| compound | symmetry | system | theory | remark | theoretical VBM–CBM gap [eV] | observed |
|---|---|---|---|---|---|---|
| In2Ga3BAl2P8 | Pm | - | SCAN | - | 1.06 | - |
| HfO2 | - | (001)-cut slab, ca. 8 Å thick | HSE06@PBE | - | 4.76 | - |
| HfSiO4 | Cmmm | - | PBE0@PBE | - | 4.44 | HfSiO4 (amorphous): band gap 6.0 eV |
| Ga3Te2Se | C2/m | - | HSE06@PBE | - | 1.52 | Ga3Te2Se (alloy, C2/m): band gap 1.78 eV (nanostructure, room-temperature photoluminescence) |
| ordered Ga0.4Al0.6P(010) surface | Cm | film thickness 3.9 Å | PBEsol | - | 2.00 | - |
| GaBNP | R3m | - | PBE+D4 | - | 0.68 | - |
| Al5InSb6(10-10) surface | P31m | film thickness 13.1 Å | PBE+D4 | - | 0.93 | - |
| BiSbSTe2(010) surface | Cm | film thickness 6.3 Å | PBEsol | doubtful: the gap is so narrow that the bands may be crossed or inverted | 0.12 | - |